According to DFT (PBE), gallium at a substitutional site (GaPd) in fcc palladium (substituted fraction x = 1/27) has a lattice constant a of 3.936 Å, a mean distance from the doped site to its 12 nearest neighbours of 2.759 Å and a change in volume per atom of -0.246 %.

At the DFT (PBE) level, a (0 1 0) slab of HfZrN2 (space group C2/m, No. 12) (4.8 Å slab) shows a surface energy of 2.74 J/m2.

According to HSE06@PBE, a (11-20) slab of Ba2PCl (space group R-3m, No. 166) (4.6 Å slab) has an ionization energy of 3.44 eV.

At the DFT (PBEsol) level, a (11-20) slab of molybdenum phosphide (space group P-6m2, No. 187) (11.3 Å slab) (remark: doubtful: it includes the strain energy of another functional's geometry) shows a surface energy of 2.68 J/m2.

According to SevenNet-0 (machine-learned potential), the (110) surface of ZrTiSi4 (space group F222) (8.6 Å film) has a surface energy of 1.78 J/m2.

At the Vashishta (force field) level, zinc blende indium phosphide shows a volume of 25.3 Å³/atom. Measurements on it find a volume of 25.27 Å³/atom (diffraction).

At the MACE-MPA-0 (machine-learned potential) level, a (0 1 0) slab of V2SbTeS (space group P2_1/m, No. 11) (11.6 Å slab) shows a surface energy of 0.57 J/m2.

According to WC, a (0 0 1) slab of rock salt barium selenide (13.1 Å slab) has an electron affinity of 2.42 eV. As measured, BaSe (cubic, Fm-3m) has an electron affinity of 0.95 eV (298 K).

According to DFT (PBE), a nitrogen dopant on an oxygen site (NO) in Hf2CO (space group R-3m, No. 166) (14.3% N doping) has a lattice constant a of 3.253 Å, a lattice constant c of 16.07 Å, a mean distance from the doped site to its 6 nearest neighbours of 2.318 Å and a change in volume per atom of -0.249 %.

According to DFT-LDA, a neutral vacancy on the zinc sublattice (VZn) (site 1 of 4) in Zn4S3Se (space group P3m1, No. 156) (32 atoms/cell) has a mean outward shift of the defect site's first shell of neighbours of -0.068 Å and a largest shift of a host atom of 0.121 Å.

At the DFT-LDA level, the (010) surface of Hf2TiCN2 (space group Imm2) (4.5 Å film) shows a density of states within about 0.2 eV of the Fermi level of 0.398 states/eV per atom.

At the SCAN level, In substituting for Ge in Sn2HfGeN4 (space group Cm) (1 in 4) (remark: doubtful: it includes the strain energy of another functional's geometry) shows a substitution energy of 1.29 eV.

At the mBJ level, a sulfur dopant on a phosphorus site (SP) in Al2AsP (space group P-4m2, No. 115) (10% S doping) shows a calculated widest gap near the Fermi level of 2.029 eV and a calculated gap between filled and empty levels of 0.000 eV.

At the DFT (PBEsol) level, a (11-20) slab of Si2CGe (space group P3m1, No. 156) (6.9 Å slab) (remark: doubtful: it includes the strain energy of another functional's geometry) shows a surface energy of 0.46 J/m2.

According to DFT (PBEsol), L10 CoPt (space group P4/mmm, No. 123) has a resistivity times mean free path, ρλ (mean over directions) of 5.829 10⁻¹⁶ Ω m², a resistivity times mean free path, ρλ (in the basal plane) of 5.453 10⁻¹⁶ Ω m² and a resistivity times mean free path, ρλ (along c) of 6.761 10⁻¹⁶ Ω m².

At the r2SCAN meta-GGA level, a neutral Te vacancy in α-TeO2 (space group P41212) (24-atom cell, Te-rich) shows a defect formation energy of 5.57 eV.

According to MACE-MPA-0+D3(BJ) (machine-learned potential), HfZrBr2Cl6 (space group P1) has an energy of formation of -1.96 eV/atom.

At the r2SCAN meta-GGA level, In2Ga3AlAs6 (space group Cm, No. 8) shows a volume of 24.5 Å³/atom.

At the DFT (PBEsol) level, a (0001) slab of Li3Ga2 (space group R-3m, No. 166) (18.4 Å slab) shows a calculated band gap of 0.00 eV.

According to r2SCAN meta-GGA, a (1 1 0) slab of Li2AgGe (space group Fm-3m, No. 225) (8.7 Å slab) has a calculated band gap of 0.00 eV.

According to DFT (PBEsol), the (100) surface of CuV2O6 (space group P-1) (13.8 Å film) has a largest spin moment on one atom of 0.548 μB.

According to PET-OMat-S (machine-learned potential), a (1 1 0) slab of YNbPd (space group I4mm, No. 107) (11.4 Å slab) has a surface energy of 1.15 J/m2.

According to PET-OMat-S (machine-learned potential), a (11-20) slab of δ-AuSn (4.3 Å slab) has a surface energy of 0.53 J/m2.

At the DFT (PBEsol) level, a (0 1 0) slab of Ba2Si3Ge (space group Imm2, No. 44) (7.1 Å slab) shows a mean distance to the nearest neighbour of 2.667 Å, a distance between the film's outermost nuclei of 4.609 Å and a shortest distance between two atoms of 2.339 Å.